{"compound": "α-Cd3P2", "space_group": "P4_2/nmc", "lab value": "formation enthalpy = -24 kcal/mol", "method": "PBE", "formation enthalpy [eV/atom]": -0.08}
{"compound": "SbTeI", "space_group": "C2/m", "lab value": "formation enthalpy = -55.9 kJ/mol (at 298 K, by electromotive force measurements)", "method": "r2SCAN, corrected for spin-orbit coupling", "formation enthalpy [eV/atom]": -0.25}
{"compound": "Na2SO3", "space_group": "P-3", "lab value": "formation enthalpy = -260.6 kcal/mol, or -1.883 eV/atom (hexagonal)", "method": "PET-MAD (a learned potential that was trained on r2SCAN), at its own relaxed structure and not DFT's", "formation enthalpy [eV/atom]": -1.82}
{"compound": "Cs2CdGe3Se8", "space_group": "P212121", "method": "BLYP", "remark": "it relaxed far from the starting structure", "formation enthalpy [eV/atom]": -0.66}
{"compound": "smithsonite (ZnCO3)", "lab value": "formation enthalpy = -818.7 kJ/mol, or -1.697 eV/atom (powder, 298.15 K, solubility measurements combined with a published standard entropy)", "method": "PBE0", "formation enthalpy [eV/atom]": -1.52}
{"compound": "ZrSiO4", "space_group": "I41/amd", "lab value": "formation enthalpy = -2024 kJ/mol (298 K, NIST-JANAF thermochemical tables)", "method": "optB86b-vdW", "formation enthalpy [eV/atom]": -3.31}
{"compound": "C14 ScMn2", "space_group": "P63/mmc", "method": "vdW-DF3-opt2", "formation enthalpy [eV/atom]": -0.20}
{"compound": "NdN", "space_group": "Fm-3m", "lab value": "formation enthalpy = -327 kJ/mol (rock salt)", "method": "r2SCAN+D4", "formation enthalpy [eV/atom]": -1.66}
{"compound": "C15 LaPt2", "method": "revPBE+D3", "formation enthalpy [eV/atom]": -1.03}
{"compound": "antifluorite Rb2O", "space_group": "Fm-3m", "lab value": "formation enthalpy = -78.9 kcal/mol (marked doubtful in source)", "method": "MS2", "formation enthalpy [eV/atom]": -0.94}
{"compound": "USi3", "space_group": "Pm-3m", "lab value": "formation enthalpy = -31.6 kcal/mol (298 K)", "method": "vdW-DF-cx", "formation enthalpy [eV/atom]": -0.41}
{"compound": "KInS2", "space_group": "C2/c", "method": "revPBE", "formation enthalpy [eV/atom]": -0.93}
{"compound": "RbCaF3", "space_group": "Pm-3m", "method": "revPBE+D3", "formation enthalpy [eV/atom]": -3.48}
{"compound": "Pb4(BO3)2(SO4)", "space_group": "P2_1/c", "method": "revTPSS", "formation enthalpy [eV/atom]": -1.62}
{"compound": "marcasite-type RuP2", "space_group": "Pnnm", "method": "rev-vdW-DF2", "formation enthalpy [eV/atom]": -0.64}
{"compound": "Cs2KMnF6", "space_group": "Fm-3m", "method": "revPBE", "formation enthalpy [eV/atom]": -2.62}